Calculated properties

When Ca3HfSnO7 (Pmc21) is calculated with r2SCAN, the shear modulus G is 75 GPa and the elastic modulus is 192 GPa.

We ran HSE06 on rhombohedral Mo₂Ba₃O₉ (R-3c) and found that its computed energy gap is 4.2 eV.

When monoclinic Ir₂Sb₂TeS (P2₁) is calculated with HSE06, the computed energy gap is 0.0 eV.

We ran r2SCAN on the orthorhombic Nb₆O (101) surface (Fddd) and found that its surface formation energy is 2.5 J/m2.

When hexagonal yttrium indate (P6₃cm) is calculated with r2SCAN, the density is 5.97 g/cc, the decomposition energy (negative if stable) is 4 meV per atom and the cohesive energy (E_coh) is 5.87 eV per atom.

When Ti2CuAl3 (R-3m) is calculated with r2SCAN, the incompressibility is 127 GPa.

We ran r2SCAN on rhombohedral yttrium orthoborate (R-3c) and found that its heat of formation is -3.3 eV per atom.

We ran HSE06 on MgMnO3 (C2/m) and found that its heat of formation is -2.1 eV per atom.

When KYTh2O6 (P-3m1) is calculated with r2SCAN, the incompressibility is 101 GPa.

We ran r2SCAN on monoclinic La₂O₄ (C2/m) and found that its density is 6.11 g/cc, its decomposition energy (negative if stable) is -67 meV per atom and its cohesive energy (E_coh) is 6.34 eV per atom.

Experiment gives InTi2N (hexagonal, P63/mmc) a density of 6.54 g/cm³ (X-ray density). We ran r2SCAN on rhombohedral InTi₂N (R-3m) and found that its density is 6.39 g/cc, its cohesive energy (E_coh) is 5.30 eV per atom and its DOS at the Fermi level is 0.531 per eV per atom.

We ran r2SCAN on triclinic Pt₃Ni (P-1) and found that its magnetic moment per atom is 0.0 μB per atom.

When monoclinic tungstia (P2₁/c) is calculated with r2SCAN, the shear modulus G is 48 GPa and the elastic modulus is 108 GPa.

When BiSeI (Pnma) is measured, the band gap is 1.31 eV (single crystal, optical measurement). We ran rev-vdW-DF2 on trigonal bismuth selenide iodide (P3m1) and found that its computed energy gap is 1.4 eV.

When Cu3WAsSe3 (I-43m) (no spin) is calculated with r2SCAN, the heat of formation is -0.3 eV per atom.

When the tetragonal Cu₇Se₄ (101) surface (I4₁/amd) is calculated with r2SCAN, the surface formation energy is 0.3 J/m2.

When a missing nitrogen atom in monoclinic SnAlInZnN₄ (Pc) is calculated with a hydrogen-like model (on r2SCAN+rVV10's band mass) (remark: a hydrogen-like estimate), the donor level below the CBM (DD-RSH-CAM) is 0.02 eV.

When hexagonal Mg₁₈Ba₅Ge₁₃ (P-62m) is calculated with r2SCAN, the magnetic moment per atom is 0.0 μB per atom.

When cubic HgCs₂Se (Fm-3m) is calculated with r2SCAN+rVV10, the cell volume per atom is 38 Å³ per atom.

When trigonal Zr₂KO₂N (P-3m1) is calculated with PBEsol, the shear modulus G is 76 GPa and the elastic modulus is 194 GPa.

We ran r2SCAN on the (100) surface of La7BiAuTa7O32 (P1) and found that its surface formation energy is 1.0 J/m2.

When a beryllium-for-boron substitution in rhombohedral BiScB₂O₆ (R-3) is calculated with the study of a defect (r2SCAN, against HSE06's band edges, with one trapped carrier's self-interaction removed), the defect formation energy at mid-gap under the most favorable growth conditions is 0.00 eV.

When orthorhombic Sc₂HfSiO₁₂As₂ (Imma) is calculated with r2SCAN, the density is 5.22 g/cc, the decomposition energy (negative if stable) is 32 meV per atom and the cohesive energy (E_coh) is 6.04 eV per atom.

When tetragonal GaHgS₂Cl (I-4) is calculated with r2SCAN+rVV10, the cell volume per atom is 25 Å³ per atom.